{"formula": "hexagonal yttrium oxide", "sg": "P-3m1, No. 164", "measured": "Y2O3 (Ia-3): highest zone-centre phonon = 592 cm⁻¹ (powder, Raman)", "xc": "r2SCAN meta-GGA", "remark": "without LO-TO splitting", "highest phonon wavenumber at q = 0 (without LO–TO splitting) [cm^-1]": 504}
{"formula": "Pb2ZnSi2O7", "sg": "P-42_1m, No. 113", "xc": "r2SCAN meta-GGA", "remark": "without LO-TO splitting", "highest phonon wavenumber at q = 0 (without LO–TO splitting) [cm^-1]": 1047}
{"formula": "BaPa2O6", "sg": "P-31m, No. 162", "xc": "r2SCAN meta-GGA", "remark": "without LO-TO splitting", "highest phonon wavenumber at q = 0 (without LO–TO splitting) [cm^-1]": 667}
{"formula": "ScHfTaO6", "sg": "Pbcn, No. 60", "xc": "HSE06 hybrid DFT", "remark": "without LO-TO splitting", "highest phonon wavenumber at q = 0 (without LO–TO splitting) [cm^-1]": 833}
{"formula": "Ba35ZnO36", "sg": "P3m1, No. 156", "xc": "r²SCAN0", "remark": "without LO-TO splitting", "highest phonon wavenumber at q = 0 (without LO–TO splitting) [cm^-1]": 516}
{"formula": "LuWN3", "sg": "C2/c, No. 15", "xc": "r2SCAN meta-GGA", "remark": "without LO-TO splitting", "highest phonon wavenumber at q = 0 (without LO–TO splitting) [cm^-1]": 1053}
{"formula": "cubic pyrochlore scandium pyrogermanate", "xc": "r2SCAN meta-GGA", "remark": "without LO-TO splitting", "highest phonon wavenumber at q = 0 (without LO–TO splitting) [cm^-1]": 836}
{"formula": "ThHf2O6", "sg": "P2_1/c, No. 14", "xc": "HSE06 hybrid DFT", "remark": "without LO-TO splitting", "highest phonon wavenumber at q = 0 (without LO–TO splitting) [cm^-1]": 759}
{"formula": "YPaO4", "sg": "C2/m", "xc": "r2SCAN meta-GGA", "remark": "without LO-TO splitting", "highest phonon wavenumber at q = 0 (without LO–TO splitting) [cm^-1]": 658}
{"formula": "M-gadolinium tantalate", "xc": "r2SCAN meta-GGA", "remark": "without LO-TO splitting", "highest phonon wavenumber at q = 0 (without LO–TO splitting) [cm^-1]": 809}
{"formula": "Ho2MgGeO6", "sg": "P21/c", "xc": "HSE06 hybrid DFT", "remark": "without LO-TO splitting", "highest phonon wavenumber at q = 0 (without LO–TO splitting) [cm^-1]": 703}
{"formula": "Ca6HfO8", "sg": "Fm-3m, No. 225", "xc": "HSE06 hybrid DFT", "remark": "without LO-TO splitting", "highest phonon wavenumber at q = 0 (without LO–TO splitting) [cm^-1]": 625}
{"formula": "NiTi11O24", "sg": "Immm, No. 71", "xc": "r²SCAN+U", "remark": "without LO-TO splitting", "highest phonon wavenumber at q = 0 (without LO–TO splitting) [cm^-1]": 817}
{"formula": "La2MgZrO6", "sg": "P21/c", "xc": "HSE06 hybrid DFT", "remark": "without LO-TO splitting", "highest phonon wavenumber at q = 0 (without LO–TO splitting) [cm^-1]": 686}
{"formula": "Y2CoMnO6", "sg": "P21/c", "measured": "highest zone-centre phonon = 634 cm⁻¹ (polycrystal, 10 K, Raman)", "xc": "HSE06 hybrid DFT", "remark": "without LO-TO splitting", "highest phonon wavenumber at q = 0 (without LO–TO splitting) [cm^-1]": 664}
{"formula": "Dy2MgGeO6", "sg": "P21/c", "xc": "HSE06 hybrid DFT", "remark": "without LO-TO splitting", "highest phonon wavenumber at q = 0 (without LO–TO splitting) [cm^-1]": 702}
{"formula": "Rb3Sc2AlF12", "sg": "P-1, No. 2", "xc": "r2SCAN meta-GGA", "remark": "without LO-TO splitting", "highest phonon wavenumber at q = 0 (without LO–TO splitting) [cm^-1]": 672}
{"formula": "HfTi2O6", "sg": "Pnma, No. 62", "xc": "HSE06 hybrid DFT", "remark": "without LO-TO splitting", "highest phonon wavenumber at q = 0 (without LO–TO splitting) [cm^-1]": 878}
{"formula": "SrTi2O5", "sg": "Cmcm, No. 63", "xc": "r2SCAN meta-GGA", "remark": "without LO-TO splitting", "highest phonon wavenumber at q = 0 (without LO–TO splitting) [cm^-1]": 787}
{"formula": "magnesium selenide", "sg": "P6_3/mmc, No. 194", "xc": "HSEsol", "remark": "without LO-TO splitting", "highest phonon wavenumber at q = 0 (without LO–TO splitting) [cm^-1]": 275}
{"formula": "Ca2MgTaO5F", "sg": "Pc, No. 7", "xc": "r2SCAN meta-GGA", "remark": "without LO-TO splitting", "highest phonon wavenumber at q = 0 (without LO–TO splitting) [cm^-1]": 816}
{"formula": "CaHfTa2O8", "sg": "C2/c, No. 15", "xc": "HSE06 hybrid DFT", "remark": "without LO-TO splitting", "highest phonon wavenumber at q = 0 (without LO–TO splitting) [cm^-1]": 869}
{"formula": "calcium pyroantimonate", "sg": "Fd-3m, No. 227", "xc": "HSE06 hybrid DFT", "remark": "without LO-TO splitting", "highest phonon wavenumber at q = 0 (without LO–TO splitting) [cm^-1]": 827}
{"formula": "Nd2MgGeO6", "sg": "P2_1/c, No. 14", "xc": "HSE06 hybrid DFT", "remark": "without LO-TO splitting", "highest phonon wavenumber at q = 0 (without LO–TO splitting) [cm^-1]": 712}
{"formula": "scandium aluminate", "sg": "R3c, No. 161", "xc": "HSE06 hybrid DFT", "remark": "without LO-TO splitting", "highest phonon wavenumber at q = 0 (without LO–TO splitting) [cm^-1]": 720}
{"formula": "Zr3GeO8", "sg": "I-42m, No. 121", "xc": "r2SCAN meta-GGA", "remark": "without LO-TO splitting", "highest phonon wavenumber at q = 0 (without LO–TO splitting) [cm^-1]": 756}
{"formula": "NdTaO4", "sg": "C2/c", "xc": "r²SCAN0", "remark": "without LO-TO splitting", "highest phonon wavenumber at q = 0 (without LO–TO splitting) [cm^-1]": 843}
{"formula": "CeHf7O16", "sg": "P1, No. 1", "xc": "r2SCAN meta-GGA", "remark": "without LO-TO splitting", "highest phonon wavenumber at q = 0 (without LO–TO splitting) [cm^-1]": 729}
{"formula": "rhombohedral perovskite lanthanum aluminate", "xc": "HSE06 hybrid DFT", "remark": "without LO-TO splitting", "highest phonon wavenumber at q = 0 (without LO–TO splitting) [cm^-1]": 771}
{"formula": "double perovskite tricalcium tungstate", "measured": "highest zone-centre phonon = 811 cm⁻¹ (powder, Raman)", "xc": "HSE06 hybrid DFT", "remark": "without LO-TO splitting", "highest phonon wavenumber at q = 0 (without LO–TO splitting) [cm^-1]": 830}
{"formula": "La3InO6", "sg": "Cmc2_1, No. 36", "xc": "r2SCAN meta-GGA", "remark": "without LO-TO splitting", "highest phonon wavenumber at q = 0 (without LO–TO splitting) [cm^-1]": 583}
{"formula": "SrTh(BO3)2", "sg": "Pmn2_1, No. 31", "xc": "HSE06 hybrid DFT", "remark": "without LO-TO splitting", "highest phonon wavenumber at q = 0 (without LO–TO splitting) [cm^-1]": 1433}